Simulation summary

AlYN$_2$ (P3m1) | PET-OMAD-S (machine-learned potential) | K$_0$: 125 GPa
SnGeSeTe (R3m) | GGA-PBE | a-axis length: 4.247 Å | lattice parameter c: 21.80 Å | density: 5.820 g/cc | nearest-neighbor distance averaged over all atoms: 2.867 Å | distance from tin to the closest atom in its first coordination shell: 2.864 Å | longest Sn–X distance (X = first-shell neighbor): 2.864 Å
AgBa$_2$Sb (Fm$\bar{3}$m), -0.5% biaxial strain parallel to (110) | PBE+D3(BJ) (remark: without LO-TO splitting) | maximum zone-center phonon frequency (no LO-TO splitting): 100 cm-1
SnGeTiSiO$_8$ (Imm2) | HSE | calculated E$_g$^dir: 3.780 eV
HgCdSe$_2$ (R3m), same cell size and shape as CdHgS$_2$ | GGA-PBEsol | nearest-neighbor distance averaged over all atoms: 2.533 Å | mean bond length between the Se site and its 4 nearest neighbours: 2.538 Å
Zr$_2$FeLiF$_{11}$ (C2/m) | r²SCAN | largest atomic spin magnetic moment: 3.720 μ_B
Ga$_3$InSe$_3$S (P3m1) | PBE+D3(BJ) | m$_h$* (harmonic average over directions): 0.248 m₀
Sc6CdB2Sb (P4/mmm), +2.4% uniaxial strain along [001] | GGA-PBEsol | calculated band gap: 0.00 eV
GaBaGeH (P3m1) | PET-MAD-S 1.6+D3(BJ) (machine-learned potential) | mean atomic volume: 20.9 Å^3/atom
InY$_2$N$_3$ (Immm) | PET-MAD-S 1.6 (machine-learned potential) | G$_H$: 98.12 GPa | Hill Young's modulus E$_H$: 246.8 GPa | Poisson's ratio from the Hill-averaged bulk and shear moduli: 0.258 | polycrystalline longitudinal sound velocity: 6.739 km/s | v$_t$ (polycrystal): 3.850 km/s | θ$_D$^el: 528.6 K
Sn$_2$PbSe$_3$ (P$\bar{3}$m1) | r²SCAN | ΔE$_f$: -0.50 eV/atom
Sn$_2$InCuO$_6$ (Pmm2) | HSE03 | net magnetization: 0.01 μB/atom
Co$_3$La$_2$ (Cmce), uniaxial [100] strain of +2% | r²SCAN | density of states within about 0.2 eV of the Fermi energy: 0.853 states/eV per atom | spin polarization around the Fermi energy: -20.75 % | largest atomic spin magnetic moment: 1.639 μ_B; vs measured: unstrained Co3La2 (Cmce): ordered moment 0.35 μB (powder, for Co, neutron diffraction)
Mo$_2$W$_2$SeTe$_7$ (Pm), -1.5% [010] uniaxial strain, lateral dimensions fixed | rev-vdW-DF2 | nearest-neighbor distance averaged over all atoms: 2.681 Å | distance from molybdenum to the closest atom in its first coordination shell: 2.562 Å | longest Mo–X distance (X = first-shell neighbor): 2.746 Å
BaPbSn2O6 (Amm2), -1% biaxial strain in the (001) plane | PET-OMAD-S+D3(BJ) (machine-learned potential) (remark: without LO-TO splitting) | maximum zone-center phonon frequency (no LO-TO splitting): 739 cm-1
Hf2SnO6 (P-3m1), on the lattice of Hf2TiO6 | GGA-PBE (remark: doubtful) | electron effective mass: 0.69 m₀
PdV$_6$Si (Pm$\bar{3}$) | PW91 | calculated band gap: 0.00 eV
ScInAsCl (R3m), at p = 2 GPa | rev-vdW-DF2 | mean atomic volume: 27.3 Å^3/atom
Al$_2$GaAs$_3$ (I$\bar{4}$m2) | GGA-PBEsol | mean atomic volume: 22.9 Å^3/atom
C54 TiSi$_2$ (Fddd), at p = 16 GPa | GGA-PBEsol | mean atomic volume: 12.6 Å^3/atom; vs measured: TiSi2 (Fddd) at ambient pressure: volume 14.14 Å³/atom (diffraction)
Ga2PAs (Pmn21), -2% biaxial strain in the (001) plane | GGA-PBEsol | mean atomic volume: 20.8 Å^3/atom
Cd$_7$Si (P4/mmm) | GGA-PBEsol | ΔE$_f$: 0.13 eV/atom
AlSc$_2$YN$_4$ (Cmme) | vdW-DF-cx (remark: doubtful: it includes the strain energy of another functional's geometry) | energy relative to the ordered I4/mmm structure: 25.47 meV per atom
B2 RuTi, +1.6% biaxial strain parallel to (110) | r²SCAN | mean atomic volume: 14.7 Å^3/atom; vs measured: unstrained RuTi (Pm-3m): volume 14.42 Å³/atom (diffraction)
8H-SiC | GGA-PBEsol | calculated E$_g$^dir: 2.754 eV; vs measured: SiC (cubic, F-43m): smallest direct gap 6.0 eV (300 K)
MgGeZn$_2$O$_4$ (Cm) | GGA-PBE | mean atomic volume: 12.8 Å^3/atom
ZrHf$_3$O$_8$ (P2/m) | LAK (remark: doubtful) | electron effective mass: 1.03 m₀
SnSi$_5$Ge$_5$C (Pm), uniaxial [100] strain of -2% | r²SCAN | mean atomic volume: 20.1 Å^3/atom
SrPbCd4O6 (Cmmm) | GGA-PBE | ΔE$_f$: -1.10 eV/atom
GaSc$_6$N$_7$ (Immm), +0.5% biaxial strain parallel to (001) | GGA-PBEsol | longest Ga–X distance (X = first-shell neighbor): 2.244 Å | strain perpendicular to the (001) plane: -0.237 %
TiZrMg$_2$O$_6$ (P4/mmm) | GGA-PBEsol | mean atomic volume: 12.4 Å^3/atom
LiKSe (P4/nmm), uniaxial [100] strain of +0.8% | GGA-PBE | calculated E$_g$^dir: 2.560 eV